| Compound | Space group | Case | experiment | Functional | Result |
|---|---|---|---|---|---|
| rubidium copper mercury fluoride (RbCuHgF$_6$) | F-43m | - | - | r²SCAN | E$_{form}$ -1.97 eV per atom |
| Lu-Ni compound LuNi | Cmcm | (010) slab, non-spin-polarized | - | r²SCAN | surface energy γ 1.13 J m-2 |
| lead yttrium fluoride (Pb$_4$Y$_3$F$_{17}$) | R-3 | - | - | r2SCANh | computed band gap 6.43 eV |
| Nb3Te | Pm-3n | - | - | r²SCAN | bulk modulus B$_0$ 176 GPa |
| barium strontium bismuth oxide (Ba$_2$Sr$_2$Bi$_2$O$_9$) | P-3m1 | - | - | r²SCAN | ion-clamped dielectric constant (r²SCAN) 4.59 |
| Y$_2$NI$_2$F | Pccm | - | - | r2SCAN+D4 | E$_{form}$ -2.45 eV per atom |
| BaGa2SiSe6 | P1 | - | - | GGA-PBE | total magnetic moment per atom 0.00 μB/atom |
| Sr$_2$Mn$_3$As$_2$O$_2$ | I4/mmm | - | ordered moment 3.5 μB (for Mn, 4 K, neutron powder diffraction) | r²SCAN | largest atomic magnetic moment 3.87 μB; net magnetization 0.00 T; unsigned degree of spin polarisation at E$_F$ 0.0 %; energy of the lowest non-ferromagnetic order relative to the ferromagnetic state -306 meV per magnetic atom |
| cesium copper manganese fluoride (CsCuMnF$_6$) | C2/c | - | - | r2SCAN+U | total magnetic moment per atom 0.00 μB/atom |
| lithium molybdenum selenide (Li$_2$Mo$_3$Se$_4$) | P1 | - | - | HSE | computed band gap 2.03 eV |
| double perovskite La$_2$CoFeO$_6$ | P2$_1$/c | - | - | r²SCAN | largest atomic magnetic moment 3.74 μB; net magnetization 0.69 T |
| Sr₂CrRuO₆ | I4/m, No. 87 | - | - | r²SCAN | crystallographic density D$_x$ 6.02 g cm⁻³; decomposition energy ΔE$_d$ (compound minus competing phases) -48 meV/atom; cohesive energy 5.47 eV per atom |